Relaxed structures from a DFT study of interstitial W in Si2ON2 (Cmc21)

They can include metastable forms and reference structures, such as a clean host or a free molecule. Learned potentials proposed many of the starting structures, and made any amorphous part.

A periodic cell (N32O16Si32W, charge +1, net moment 3 μB), relaxed in DD-RSH-CAM with forces of up to 0.17 eV/Å left:
81
Lattice="8.8846 -5.5009 0 -8.8846 -5.5009 0 0 -5.5009 -9.712" pbc="T T T"
O -4.488 -12.667 -9.659
Si 1.522 -10.106 -9.706
Si -2.859 -7.396 -9.71
Si -1.588 -10.18 -9.632
O 0.022 -15.389 -9.547
O 4.46 -12.623 -9.527
O -0.05 -10.087 -9.182
N -2.47 -14.403 -8.966
N 2.495 -14.418 -8.981
N -6.917 -11.683 -8.979
N 1.994 -11.651 -8.994
N 6.936 -11.65 -8.965
N -2.481 -8.895 -8.954
N -2.086 -11.658 -8.94
N 2.515 -8.938 -8.933
Si -1.576 -11.802 -7.301
Si 1.57 -11.808 -7.338
Si -6.006 -9.058 -7.315
Si 2.907 -9.084 -7.283
Si 6.042 -9.054 -7.291
Si -2.866 -9.04 -7.28
Si -1.545 -6.302 -7.3
Si 1.593 -6.331 -7.307
O -0.004 -12.091 -7.12
O -4.435 -9.312 -7.071
O 4.479 -9.343 -7.051
O 0.022 -6.597 -7.089
N 2.463 -13.067 -6.558
N -6.889 -10.33 -6.566
N -2.446 -13.061 -6.528
N -1.966 -10.301 -6.532
N 1.994 -10.331 -6.539
N 6.952 -10.303 -6.541
N 2.501 -7.578 -6.543
N -2.449 -7.544 -6.53
Si 1.599 -10.173 -4.888
Si -1.551 -10.143 -4.879
Si -5.994 -7.423 -4.911
Si -2.849 -7.388 -4.871
Si 2.91 -7.441 -4.889
Si 6.046 -7.406 -4.875
Si -1.539 -4.653 -4.883
Si 1.612 -4.697 -4.91
O -4.428 -7.132 -4.664
O 0.043 -4.411 -4.665
O 0.028 -9.901 -4.649
O 4.475 -7.155 -4.645
N -6.355 -8.944 -4.16
N 1.984 -11.682 -4.119
N -1.966 -11.634 -4.106
N -2.431 -8.879 -4.107
N 2.521 -8.94 -4.112
N 6.473 -8.892 -4.106
N 2.007 -6.189 -4.138
N -1.963 -6.128 -4.091
Si 2.945 -9.082 -2.453
Si -2.828 -9.007 -2.451
Si 1.615 -6.381 -2.487
Si -7.292 -6.275 -2.478
Si -1.508 -6.299 -2.45
Si 2.922 -3.609 -2.512
Si -2.806 -3.532 -2.451
Si 7.27 -6.251 -2.449
O 0.046 -6.653 -2.263
O -0.014 -12.102 -2.19
O 4.524 -9.386 -2.221
O -4.41 -9.29 -2.225
W 0.333 -3.293 -1.773
N -1.959 -10.271 -1.678
N 2.027 -10.336 -1.687
N -6.588 -7.673 -1.686
N 2.538 -7.584 -1.699
N -2.449 -7.508 -1.681
N 6.442 -7.537 -1.671
N 1.943 -4.844 -1.736
N -1.726 -4.702 -1.682
Si -2.902 -7.419 -0.024
Si 2.886 -7.404 -0.018
Si -7.287 -4.671 -0.017
Si 7.327 -4.647 -0.007
Si 2.823 -1.96 -0.007

A periodic cell (N32O16Si32W, charge -1, net moment 1 μB), relaxed in DD-RSH-CAM with forces of up to 0.10 eV/Å left:
81
Lattice="8.8846 -5.5009 0 -8.8846 -5.5009 0 0 -5.5009 -9.712" pbc="T T T"
O 0.011 -15.418 -9.525
O -4.442 -12.691 -9.524
O 4.449 -12.673 -9.528
O 0.003 -9.962 -9.522
N -2.454 -14.425 -9.006
N 2.485 -14.439 -9.024
N -6.914 -11.717 -9.025
N -2.012 -11.68 -8.957
N 2.004 -11.7 -8.955
N 6.913 -11.69 -9.009
N -2.455 -8.928 -8.959
N 2.469 -8.949 -8.958
Si -6.033 -9.133 -7.357
Si 1.559 -6.364 -7.355
Si -1.602 -11.805 -7.311
Si 1.587 -11.825 -7.311
Si -2.877 -9.053 -7.302
Si 2.888 -9.075 -7.3
Si 6.046 -9.115 -7.341
Si -1.55 -6.346 -7.341
O 0.002 -6.758 -7.219
O -0.008 -12.04 -7.148
O -4.458 -9.316 -7.111
O 4.47 -9.342 -7.11
N -6.995 -10.344 -6.704
N 7.021 -10.321 -6.656
N -2.475 -7.562 -6.553
N 2.475 -7.583 -6.556
N -2.333 -13.155 -6.518
N 2.286 -13.198 -6.515
N 2.024 -10.359 -6.534
N -2.017 -10.333 -6.533
W 0.04 -3.7 -6.442
Si -1.587 -10.182 -4.872
Si 1.592 -10.195 -4.873
Si -6.049 -7.509 -4.855
Si 6.029 -7.484 -4.854
Si -2.847 -7.374 -4.881
Si 2.834 -7.377 -4.881
O -4.461 -7.186 -4.757
O 0.004 -9.945 -4.713
O 4.443 -7.161 -4.739
Si -1.223 -4.544 -4.657
Si 1.193 -4.546 -4.604
N -1.989 -11.682 -4.117
N 1.986 -11.698 -4.118
N -2.456 -8.905 -4.124
N 2.461 -8.915 -4.128
N 6.392 -8.949 -4.068
N 1.894 -6.161 -4.123
N -1.914 -6.15 -4.13
N -6.399 -8.965 -4.049
O -0.025 -4.551 -3.44
Si -2.841 -9.058 -2.458
Si 2.851 -9.068 -2.463
Si -7.304 -6.355 -2.457
Si -1.521 -6.301 -2.463
Si 1.526 -6.322 -2.454
Si 7.311 -6.343 -2.459
Si -2.889 -3.592 -2.431
Si 2.9 -3.607 -2.421
O 0.002 -12.116 -2.251
O -4.404 -9.352 -2.206
O 4.416 -9.344 -2.212
O -0.001 -6.728 -2.082
N -1.947 -10.33 -1.711
N 1.963 -10.343 -1.715
N -6.406 -7.602 -1.684
N -2.466 -7.561 -1.708
N 2.471 -7.575 -1.708
N 6.413 -7.587 -1.683
N -2.038 -4.858 -1.643
N 2.04 -4.873 -1.642
Si -2.868 -7.434 -0.055
Si 2.879 -7.441 -0.058
Si -7.297 -4.709 -0.049
Si -1.584 -4.694 -0.019
Si 1.587 -4.708 -0.016
Si 7.316 -4.693 -0.046
Si 2.87 -1.962 -0.034
Si -2.861 -1.941 -0.031

A periodic cell (N32O16Si32W, charge +2, net moment 2 μB), relaxed in DD-RSH-CAM with forces of up to 0.19 eV/Å left:
81
Lattice="8.8846 -5.5009 0 -8.8846 -5.5009 0 0 -5.5009 -9.712" pbc="T T T"
Si -7.322 -10.172 -9.702
Si -1.653 -10.218 -9.654
Si 1.62 -10.219 -9.654
Si 7.289 -10.171 -9.702
Si -2.821 -7.44 -9.679
Si 2.787 -7.439 -9.678
O -0.016 -15.396 -9.556
O -4.518 -12.68 -9.609
O 4.484 -12.681 -9.608
O -0.016 -10.023 -9.554
N -2.509 -14.432 -8.948
N 2.475 -14.432 -8.949
N -6.958 -11.674 -8.933
N -2.071 -11.688 -8.931
N 2.036 -11.689 -8.929
N 6.924 -11.673 -8.934
N -2.468 -8.934 -8.911
N 2.434 -8.935 -8.911
Si -1.603 -11.832 -7.275
Si 1.568 -11.833 -7.274
Si -6.03 -9.076 -7.279
Si 5.995 -9.076 -7.278
Si -1.583 -6.318 -7.264
Si 1.548 -6.32 -7.263
Si -2.888 -9.074 -7.247
Si 2.854 -9.074 -7.247
O -0.018 -12.084 -7.146
O -4.459 -9.34 -7.058
O 4.425 -9.34 -7.057
O -0.017 -6.595 -7.039
N -2.484 -13.083 -6.516
N 2.45 -13.083 -6.516
N -6.931 -10.323 -6.519
N -1.983 -10.331 -6.511
N 1.95 -10.331 -6.512
N 6.897 -10.322 -6.518
N -2.48 -7.574 -6.51
N 2.446 -7.575 -6.509
Si -1.596 -10.17 -4.854
Si 1.562 -10.171 -4.855
Si -6.01 -7.426 -4.872
Si -2.878 -7.422 -4.854
Si 2.845 -7.421 -4.852
Si 5.977 -7.426 -4.872
Si -1.588 -4.671 -4.866
Si 1.556 -4.672 -4.867
O -0.016 -9.957 -4.609
O -4.447 -7.162 -4.632
O 4.414 -7.162 -4.632
O -0.016 -4.392 -4.618
N -2.047 -11.659 -4.095
N 2.013 -11.66 -4.093
N -6.433 -8.914 -4.103
N -2.481 -8.915 -4.079
N 2.447 -8.916 -4.081
N 6.4 -8.914 -4.101
N -1.995 -6.158 -4.087
N 1.961 -6.158 -4.085
Si -7.293 -6.267 -2.466
Si 7.258 -6.267 -2.467
Si -2.862 -3.563 -2.456
Si 2.827 -3.563 -2.457
O -0.018 -12.149 -2.359
Si -2.906 -9.046 -2.428
Si 2.872 -9.046 -2.429
Si -1.574 -6.345 -2.447
Si 1.539 -6.347 -2.446
O -4.498 -9.284 -2.183
O 4.463 -9.285 -2.183
O -0.018 -6.636 -2.22
N -2.025 -10.325 -1.659
N 1.992 -10.326 -1.66
N -2.5 -7.549 -1.663
N 2.466 -7.549 -1.662
N -1.843 -4.757 -1.682
N 1.809 -4.758 -1.683
N -6.681 -7.654 -1.607
N 6.645 -7.653 -1.609
W -0.014 -3.242 -1.582
Si -2.931 -7.45 -0.003
Si 2.897 -7.449 -0.002
